Simulation summary

Ge3Sb2S3Te3 [Cm], +1.5% biaxial strain in the (100) plane / GGA-PBEsol / volume: 26 Å³/atom
Al2Mn3Ta3 [R3m] / PET-OMat-S (machine-learned potential) / volume: 15 Å³/atom
half-Heusler NiHfSi / PET-OMat-S (machine-learned potential) (remark: without LO-TO splitting) / highest zone-center phonon frequency: 306 cm-1
AlGaAsSb [C2/m] / GGA-PBEsol / lattice constant a: 5.816 Å / lattice constant b: 5.456 Å / lattice constant c: 5.765 Å / density: 5.995 g/cm³ / mean distance to the nearest neighbour: 2.728 Å / β of the conventional cell: 117.3 °
NiPt2CoSi4 [Pm], +3% biaxial strain in the (001) plane / GGA-PBE / density of states within about 0.2 eV of the Fermi level: 0.317 states/eV per atom / energy relative to the unstrained cell: 21.70 meV/atom / mean in-plane stress, positive in tension: 8.012 GPa
WHfO4 [P2_1], +3.6% uniaxial strain along [100] / r²SCAN (remark: doubtful) / longest distance from W to its first shell of neighbours: 2.163 Å
GaYN2 [Cm] / GGA-PBE / mean electron effective mass: 0.21 m_e
Na2O [Pn-3m], at 2 GPa / DFT-LDA / volume: 19 Å³/atom; vs experiment: Na2O (Fm-3m) at ambient pressure: volume 14.25 Å³/atom (diffraction)
ZnMgO2 [Pmc2_1], +3% uniaxial strain along [100], other dimensions held / r²SCAN (remark: without LO-TO splitting) / highest zone-center phonon frequency: 533 cm-1
NbTiGe2 [Cmmm], at 5 GPa / r²SCAN / lattice constant a: 3.615 Å / lattice constant b: 4.658 Å / lattice constant c: 7.530 Å / density: 7.491 g/cm³ / mean distance to the nearest neighbour: 2.590 Å / shortest distance from Ti to its first shell of neighbours: 2.570 Å
CdSiF6 [P4/mmm] / rev-vdW-DF2 (remark: doubtful) / lattice constant c: 8.645 Å
CoHfSi4 [Amm2] / PET-OMat-S (machine-learned potential) / volume: 14 Å³/atom
Ti3Nb2C2N3 [R3m], +2.25% biaxial strain in the (0001) plane / SCAN / density of states within about 0.2 eV of the Fermi level: 0.390 states/eV per atom / energy relative to the unstrained cell: 16.07 meV/atom / mean in-plane stress, positive in tension: 11.12 GPa
AuPd [R-3m], +2.4% uniaxial strain along [1-100] / EAM (force field) / energy relative to the unstrained cell: 2.685 meV/atom / uniaxial stress, positive in tension: 2.241 GPa
Mn5B2Si [I4/mcm] / PET-OMat-S (machine-learned potential) / volume: 10 Å³/atom
HgTlCl3 [Pm-3m] / r²SCAN (remark: doubtful: the gap is so narrow that the bands may be crossed or inverted) / calculated smallest direct gap: 1.718 eV; vs experiment: HgTlCl3 (Pnma): band gap 2.74 eV (single crystal, 292 K, optical absorption edge)
Al8CuNi6Pt [Pmmm] / r²SCAN (remark: doubtful: it includes the strain energy of another functional's geometry) / formation energy: -0.7 eV/atom
FePtAuNi [Pmmm], at 4 GPa / GGA-PBE / density of states within about 0.4 eV of the Fermi level: 0.967 states/eV per atom / largest spin moment on one atom: 3.170 μB
Pb2BiTaO6 [Amm2] / GGA-PBEsol / lattice constant a: 8.067 Å / lattice constant b: 6.326 Å / lattice constant c: 6.524 Å / density: 8.981 g/cm³ / mean distance to the nearest neighbour: 2.068 Å
B1 ScS, -1.5% biaxial strain in the (110) plane / GGA-PBEsol / lowest optical phonon at the zone centre (negative if imaginary): 325.7 cm⁻¹
rock-salt TaC [Fm-3m] / MACE-MPA-0 (machine-learned potential) / longitudinal speed of sound in a polycrystal: 6.833 km/s / transverse speed of sound in a polycrystal: 3.860 km/s / elastic Debye temperature: 571.9 K; vs experiment: Debye temperature 616 K (calorimetric, per gram-atom of alloy, low-temperature heat capacity)
ScTaPd6 [P4/mmm] / GGA-PBEsol / lattice constant a: 3.923 Å / lattice constant c: 7.863 Å / density: 11.86 g/cm³ / mean distance to the nearest neighbour: 2.747 Å / shortest distance from Sc to its first shell of neighbours: 2.774 Å / longest distance from Sc to its first shell of neighbours: 2.816 Å
In2Al3P3Sb2 [Cm] / PET-OMAD-S (machine-learned potential) / bulk modulus: 61 GPa
GdLaPd4 [F-43m], +2% biaxial strain in the (001) plane / PET-OMat-S (machine-learned potential) / energy relative to the unstrained cell: 5.166 meV/atom / mean in-plane stress, positive in tension: 2.016 GPa